Computed values

[SevenNet-l3i5 (machine-learned potential)] Y2GaVO7 (Cm): G_H = 36.56 GPa, Hill-averaged Young's modulus = 98.59 GPa, Hill-averaged Poisson ratio = 0.348, speed of sound (longitudinal, polycrystalline) = 6.154 km/s, transverse wave speed c_T in a polycrystalline solid = 2.970 km/s, Debye temperature from elastic constants = 403.5 K
[HSE06@PBE] Li2PbMgP2O8 (P-3), -1.6% uniaxial strain along [11-20]: calculated energy band gap = 6.4 eV
[r2SCAN] Y3InC (Pm-3m): mean atomic volume = 24 Å³/atom
[MACE-MPA-0 (machine-learned potential)] Cu2BiGaO4 (P-3m1): formation energy = -1.1 eV per atom
[LDA] Cd4MnS5 (R3m), -3% biaxial strain in the (0001) plane: lattice strain perpendicular to the (0001) planes = 3.003 %
[PBEsol] w-boron nitride: G_H = 389.5 GPa, Hill-averaged Young's modulus = 875.0 GPa, C11 = 951.1 GPa, C12 = 139.9 GPa, C13 = 62.18 GPa [experimental value: BN (cubic, F-43m): shear modulus = 409 GPa (isotropic average); BN (h-BN, P63/mmc): Young's modulus = 84 GPa (ceramic, 298 K)]
[PET-MAD-S 1.6+D3(BJ) (machine-learned potential)] wurtzite aluminium nitride (P63mc), +0.8% biaxial strain in the (10-10) plane: mean atomic volume = 10 Å³/atom [experimental value: unstrained AlN (P63mc): volume = 10.43 Å³/atom (diffraction)]
[PBE] Ru3MnO8 (C2/m), -1.5% biaxial strain in the (001) plane: lattice parameter a = 8.889 Å, lattice parameter b = 6.006 Å, c-axis lattice parameter = 4.610 Å, D_calc = 6.561 g/cc, mean NN distance = 1.924 Å, shortest O–neighbor distance in the first coordination shell = 1.911 Å
[r²SCAN+rVV10] Hf3Zr3CN5 (P2/m): average DOS within approximately ±0.4 eV of the Fermi level = 0.284 states/eV per atom
[PET-OMat-S (machine-learned potential)] Y2AuAgSb4 (P-4m2): mean atomic volume = 24 Å³/atom
[SevenNet-l3i5 (machine-learned potential)] Bh CoPt: mean atomic volume = 14 Å³/atom [experimental value: CoPt (P4/mmm): volume = 13.34 Å³/atom (diffraction)]
[r²SCAN+D3(BJ)] SnSiO4 (Cmmm), +6.75% shear strain between [001] and [010]: static dielectric constant = 13
[PBE] beta-quartz germanium oxide: mean atomic volume = 17 Å³/atom [experimental value: GeO2 (P42/mnm): volume = 9.22 Å³/atom (diffraction)]
[SevenNet-0 (machine-learned potential)] Mn2PI (Cm), -2% uniaxial strain along [100] (remark: doubtful): mean atomic volume = 21 Å³/atom
[HSE06@PBE] CaZnO2 (C2/m): calculated smallest valence-to-conduction band gap at the same k-point = 4.638 eV
[PBEsol] MoWO6 (Amm2), +0.8% biaxial strain in the (001) plane: electron band mass = 0.41 m_0
[PET-MAD-S 1.6 (machine-learned potential)] BaBiO2Cl (Cmcm), on the lattice of PbBiO2Cl: G_H = 24.08 GPa, Hill-averaged Young's modulus = 64.97 GPa
[r2SCAN] Rb2PdAgF6 (I4/mmm), -1% uniaxial strain along [001]: mean atomic volume = 16 Å³/atom
[PBE] aluminum orthovanadate (I41/a) (remark: doubtful: it includes the strain energy of another functional's geometry): formation energy = -2.3 eV per atom
[PBEsol] In4GaP4As (Cm), +1% biaxial strain in the (001) plane: calculated smallest valence-to-conduction band gap at the same k-point = 0.379 eV
[GLLB-SC] SnSi7C8 (Pm): electron band mass = 0.36 m_0
[PBEsol] Hf2CN (R-3m): average DOS within approximately ±0.2 eV of the Fermi level = 0.220 states/eV per atom, ⟨v_F⟩ = 9.236 10⁵ m/s
[PBE] Ga4P3Sb (Amm2): Debye temperature from elastic constants = 355.8 K
[PET-MAD-S 1.6 (machine-learned potential)] Ag3Bi2PSe6 (P-3m1): lowest ω_opt(Γ) (< 0 if imaginary) = -189.4 cm⁻¹